In the lab, SnSe (Fm-3m) shows a volume of 27.27 Å³/atom (diffraction). When rock salt SnSe is calculated with rSCAN, the volume is 27.1 Å³ per atom.
We ran MACE-MPA-0 (machine-learned potential) on MnFeNi6 in P4/mmm (under biaxial strain of +2.4% in the (110) plane) and found that its volume is 11.7 Å³ per atom.